## L12 CrPt3 (Pm-3m)
DFT (r2SCAN) results
compression modulus: 236 GPa

## TaNbPd (P4/nmm), ε_biax = -4.5% in the (001) plane
SCAN+rVV10 results
average DOS within approximately ±0.2 eV of the Fermi level: 0.685 states/eV per atom

## ReW3O12 (Im-3m), using the U3ReO12 cell parameters
DFT (PBEsol) results
remark: doubtful
average DOS within approximately ±0.4 eV of the Fermi level: 0.167 states/eV per atom

## Sc2Rh4CdAl (P4/mmm)
hybrid DFT (HSE06) results
theoretical band gap: 0.00 eV

## Cs2LiLaI6 (Fm-3m)
hybrid DFT (HSE06) results
theoretical minimum direct energy gap: 4.139 eV

## Sc2GaZn (Fm-3m)
DFT-LDA results
average DOS within approximately ±0.2 eV of the Fermi level: 0.662 states/eV per atom
mean Fermi velocity ⟨vF⟩: 2.973 10⁵ m/s

## C2H12N12O4 (C2/c), at 4 GPa
HSE06+D3 results
unit cell dimension a: 19.85 angstrom
unit cell dimension b: 4.007 angstrom
unit-cell parameter c: 14.42 angstrom
D_calc: 1.836 g/cc
average nearest-neighbor distance ⟨dNN⟩: 1.130 angstrom
minimum distance from O to its nearest neighbors: 0.987 angstrom
lab value: C2H12N12O4 (C2/c): a = 20.62, b = 4.31, c = 15.051 Å (173 K, X-ray diffraction, on the paper's own axes)

## Ti2VMoS8 (Pmm2)
DFT-LDA results
average DOS within approximately ±0.4 eV of the Fermi level: 0.450 states/eV per atom

## YPtSiGe (Cm)
MACE-MPA-0 (machine-learned potential) results
cell volume per atom: 19.3 Å^3/atom

## TaTi4W5 (P4/mmm)
DFT-LDA results
ΔEf: 0.03 eV atom⁻¹

## Zr2PtNi3In2 (P-4m2)
vdW-DF3-opt1 results
average DOS within approximately ±0.2 eV of the Fermi level: 0.728 states/eV per atom

## Au8Ag3 (C2/m)
TM results
average DOS within approximately ±0.4 eV of the Fermi level: 0.273 states/eV per atom

## CrTa4NbGe6 (P2/m)
DFT (r2SCAN) results
D_calc: 10.16 g/cc
average nearest-neighbor distance ⟨dNN⟩: 2.578 angstrom
unit cell dimension a: 6.367 angstrom
unit cell dimension b: 3.699 angstrom
unit-cell parameter c: 9.049 angstrom
interaxial angle β in the conventional cell: 90.31 °

## SiCl3 (R-3), ε_biax = -2.4% in the (0001) plane
r2SCAN+rVV10 results
theoretical band gap: 5.60 eV

## Zn3Sb2 (C2/m), ε_biax = -2.4% in the (010) plane
DFT (r2SCAN) results
unit cell dimension a: 16.11 angstrom
unit cell dimension b: 4.502 angstrom
unit-cell parameter c: 7.440 angstrom
D_calc: 5.958 g/cc
average nearest-neighbor distance ⟨dNN⟩: 2.554 angstrom
minimum distance from Sb to its nearest neighbors: 2.576 angstrom
lab value: unstrained Zn3Sb2 (orthorhombic): density = 6.33 g/cm³

## Li2ZnSiTe4 (P1)
SevenNet-0 (machine-learned potential) results
remark: without LO-TO splitting
highest optical phonon frequency at Γ: 344 cm⁻¹

## Ca4Ni4Al (C2/m)
HISS results
cell volume per atom: 20.6 Å^3/atom

## monoclinic benzene (C6H6) (P2_1/c)
rVV10 results
remark: without LO-TO splitting
highest optical phonon frequency at Γ: 3111 cm⁻¹

## AuNaS (Cmcm)
PBE0 results
theoretical minimum direct energy gap: 4.061 eV

## CsRb2Ag3As2 (R-3m)
DFT (r2SCAN) results
ΔEf: -0.46 eV atom⁻¹

## BaSrScNbO6 (R3)
DFT (r2SCAN) results
unit cell dimension a: 5.781 angstrom
unit-cell parameter c: 14.13 angstrom
D_calc: 5.590 g/cc
average nearest-neighbor distance ⟨dNN⟩: 2.148 angstrom

## C18H14O2S2 (P-1), at 4 GPa
optB88-vdW results
remark: doubtful
mh* (harmonic average over directions): 1.118 m_e

## ordered Mg0.75Zn0.25Se0.5Te0.5 (R3m)
DFT (PBEsol) results
compression modulus: 45 GPa

## CIN (P4/nmm)
rVV10 results
ΔEf: 0.33 eV atom⁻¹
lab value: CIN (R3m): formation enthalpy = 38.3 kcal/mol (298 K, alkaline hydrolysis calorimetry)

## Mo3InO9 (P6mm), +2.4% uniaxial strain parallel to [0001]
DFT (r2SCAN) results
unit cell dimension a: 7.259 angstrom
unit-cell parameter c: 4.148 angstrom
D_calc: 4.797 g/cc
average nearest-neighbor distance ⟨dNN⟩: 1.884 angstrom
minimum distance from Mo to its nearest neighbors: 1.706 angstrom
longest Mo bond length in the first coordination shell: 1.924 angstrom

## ordered Mg0.75Hg0.25S (Pmm2)
M11-L results
theoretical minimum direct energy gap: 2.242 eV

## FeMn2Si2 (Immm), using the FeTi2Si2 cell parameters
DFT (PBEsol) results
theoretical band gap: 0.00 eV

## YLuAu6 (Pmm2)
r2SCAN+SOC results
cell volume per atom: 19.2 Å^3/atom

## PbSrSTe (R3m)
DFT-LDA results
remark: without LO-TO splitting
highest optical phonon frequency at Γ: 192 cm⁻¹

## InGaWO6 (P-31c)
DFT (PBEsol) results
Hill-averaged shear modulus GH: 71.98 GPa
Hill Young's modulus EH: 189.3 GPa
elastic modulus C11: 311.6 GPa
elastic modulus C12: 148.7 GPa
elastic modulus C13: 114.7 GPa

## Sc2SbSe (R-3m)
hybrid DFT (HSE06) results
average DOS within approximately ±0.2 eV of the Fermi level: 0.370 states/eV per atom
mean Fermi velocity ⟨vF⟩: 6.174 10⁵ m/s

## CaLaIr4As4 (P4/mmm), ε_biax = +3% in the (001) plane
DFT (r2SCAN) results
average DOS within approximately ±0.2 eV of the Fermi level: 0.535 states/eV per atom
energy relative to the unstrained structure: 23.24 meV atom⁻¹
average in-plane stress (σxx + σyy)/2 (tensile > 0): 6.113 GPa